Formula	Symmetry	System	Method	Remark	Result	measured
tetragonal LaSc<sub>2</sub>S<sub>4</sub>Cl	P4/mmm	-	PBE	-	Hill-averaged shear modulus G<sub>H</sub> 16.09 GPa; Young's modulus (Voigt–Reuss–Hill average) 44.10 GPa; elastic stiffness constant C<sub>11</sub> 90.81 GPa; elastic stiffness constant C<sub>12</sub> 61.19 GPa; elastic stiffness constant C<sub>13</sub> 35.09 GPa	-
tetragonal Sr<sub>2</sub>HfTiO<sub>6</sub>	P4/m	-	MACE-MPA-0 (machine-learned potential)	-	min. optical phonon freq. at Γ (imag. as negative) -249.3 cm⁻¹	-
tetragonal MoRu	P4/mmm	-	PBEsol	-	min. optical phonon freq. at Γ (imag. as negative) 160.9 cm⁻¹	-
monoclinic GeSi<sub>3</sub>C<sub>6</sub>	Cm	-	GFN1-xTB (tight binding)	doubtful: it relaxed to a cell whose proportions differ from the given one's by over 8%	min. optical phonon freq. at Γ (imag. as negative) 119.7 cm⁻¹	-
hcp Cu	P63/mmc	-	PBEsol	-	min. optical phonon freq. at Γ (imag. as negative) 112.4 cm⁻¹	-
Y-123 (YBa<sub>2</sub>Cu<sub>3</sub>O<sub>7</sub>)	-	-	PBEsol	-	longest Y–X distance (X = first-shell neighbor) 2.387 Å	-
tetragonal Ge<sub>2</sub>ZrTiO<sub>6</sub>	I4mm	-	r²SCAN	-	heat of formation -2.35 eV atom⁻¹	-
cubic CoSi	Fm-3m	-	rSCAN	-	mean density of states in a window of roughly ±0.2 eV centred on E<sub>F</sub> 0.664 states/eV per atom; structural energy difference relative to the P213 form 775.1 meV/atom	-
cubic RuWMo<sub>2</sub>	Fm-3m	-	PBE	without LO-TO splitting	highest Γ-point phonon frequency 168 cm⁻¹	-
cubic AlCu	Fd-3m	-	EAM (force field)	-	energy per atom referenced to the R-3m atomic arrangement 0.064 meV/atom	-
CdZnSn2O6	R3	R3 order with 46% unlike pairs	PBE	-	lattice parameter a 5.478 Å; lattice parameter c 14.70 Å; D<sub>calc</sub> 6.666 g/cm³; average nearest-neighbor distance 2.088 Å	-
trigonal Mg<sub>3</sub>Sb<sub>2</sub>	P-3m1	-	PBEsol	-	mean atomic volume 25.8 Å³/atom	volume = 26.18 Å³/atom (diffraction)